Computed values

B-Ta2O5 [C2/c], Ta-site Fe
functional: r²SCAN with HSE06 band edges
classical barrier for electron capture by multiphonon emission at a center of charge -1: 0.59 eV

VOCl [Pmmn]
functional: DFT-LDA
volume: 14 Å^3/atom
lab value: volume = 16.44 Å³/atom (diffraction)